- ordered Hf₀.₅Zr₀.₅Mo₂ (space group F4̄3m, no. 216): r2SCAN meta-GGA density 9.99 g/cm³, energy above competing phases 1 meV/atom, states at Fermi level 0.49 per eV per atom
- CrHoO₄Br (space group C2/m, no. 12): r2SCAN+U volume 16.3 Å³ per atom
- Al₂ZnGeN₄(210) (space group Pmn2₁, no. 31): r2SCAN+rVV10 surface energy 2.35 J/m²
- Suzuki-type MgNa₆Cl₈: r2SCAN meta-GGA volume 23.1 Å³ per atom
- Ta₃LaO₉ (space group Pnma, no. 62): r2SCANh, of the electrons alone, at long wavelengths birefringence 0.113, refractive index 2.206
- Al₂Zn₅S₈ (space group I4̄m2, no. 119): r2SCAN+rVV10 density 3.56 g/cm³, energy above competing phases 35 meV/atom, cohesive energy 3.75 eV/atom
- cubic Lu₂O₃: HSE06 hybrid DFT calculated least direct gap 5.32 eV, density 9.42 g/cm³, energy above competing phases -650 meV/atom; vs experiment: band gap 5.79 eV (optical spectra), density 9.41 g/cm³
- chalcopyrite SnMgP₂: r2SCAN meta-GGA lattice thermal conductivity along a at 300 K by the Boltzmann equation in r2SCAN 18.48 W/(m K), lattice thermal conductivity along b at 300 K by the Boltzmann equation in r2SCAN 18.48 W/(m K), lattice thermal conductivity along c at 300 K by the Boltzmann equation in r2SCAN 21.49 W/(m K), free path beyond which half of the heat is carried at 300 K by the Boltzmann equation in r2SCAN 256.9 nm, mean lattice thermal conductivity with one isotope of each element at 300 K by the Boltzmann equation in r2SCAN 20.65 W/(m K), share of the heat-carrying phonons' scattering that is by four-phonon collisions at 300 K by the Boltzmann equation in r2SCAN 7.6 %
- Ni₁₆Sc₆Ge₇ (space group Fm3̄m, no. 225): r2SCAN+rVV10 (remark: the magnetic order is undecided) magnetic moment 0.03 μB per atom
- HoHBr₂ (space group P6₃/mmc, no. 194): HSE06+D3 (remark: 4f levels left out) calculated band gap 4.59 eV
- Bi₂Sn₂La₅ (space group Cmce, no. 64): DFT (PBEsol) magnetic moment 0.00 μB per atom
- MgSnO3 (space group R3c): HSE06 hybrid DFT calculated least direct gap 4.26 eV, calculated band gap with spin-orbit coupling 4.15 eV; vs experiment: MgSnO3 (phase not stated): optical gap 3.38 eV (film, direct allowed, spray-deposited from 1:1 Mg:Sn solution, annealed at 500 C, Tauc plot)
- ZrGe₂O₆ (space group P3̄1m, no. 162): r2SCAN's bands fitted to HSE06's (with spin-orbit coupling) band gap of the bands used, in HSE06 with spin-orbit coupling 5.36 eV
- In11Se16 (space group P-4m2): r2SCAN meta-GGA magnetic moment 0.00 μB per atom
- Sc2O3 (space group R-3c): PBE0 electronic permittivity 4.00, lowest optical vibration at Γ 211 cm⁻¹, highest vibration at Γ, with the longitudinal shift 742 cm⁻¹; vs experiment: Sc2O3 (Ia-3): electronic permittivity 3.96 (square of refractive index)
- cubic La₂O₃ (space group Ia3̄, no. 206): HSE06 hybrid DFT calculated band gap 4.92 eV; vs experiment: La2O3 (C-form, Ia-3): optical gap 5.6 eV (film, onset of strong absorption, UV absorption edge)
- MgLi₂GeO₄ (space group Pmn2₁, no. 31): HSE06 hybrid DFT magnetic moment 0.00 μB per atom
- Sc2MgGa2 (space group P4/mbm): r2SCAN, with independent particles film's extinction coefficient k at 365 nm 1.93, film's refractive index n at 365 nm 2.08
- Cr₅B₃ (space group I4/mcm, no. 140): r2SCAN meta-GGA width of the hyperbolic range of photon energy 0.00 eV, chroma C* 1, lightness L* 77, redness a* 1, yellowness b* -1, least plasma energy over polarisations 4.40 eV
- Zr₃Mg (space group Cmcm, no. 63): phonons alone in r2SCAN, at 300 K mean free path of electrons at 300 K in r2SCAN, with any correction for spin-orbit coupling 1.1 nm, phonon-limited resistivity at 300 K 155.37 μΩ cm
- V₆Fe₄Mn₃O₂₄ (space group P1̄, no. 2): r2SCAN+U+rVV10 bulk modulus 101 GPa
- Sm2Rh3Ga9 (space group Cmcm): r2SCAN meta-GGA ratio of the second-greatest to the greatest of the three principal plasma energies 0.98, share of sunlight that a flat surface absorbs 47 %, transmittance of daylight through a film 10 nm thick 16 %, plasmonic quality −ε1/ε2 at 633 nm 0.00, reflectance at 633 nm 52 %, contrast of the reflectance between polarisations at 633 nm 1 points
- Ru₂ScP₂ (space group I4/mmm, no. 139): r2SCAN meta-GGA magnetic moment 0.00 μB per atom
- ZnNd₄Te₃ (space group Cmmm, no. 65): r2SCAN+rVV10, from the optical spectrum plasma energy of the free electrons 2.33 eV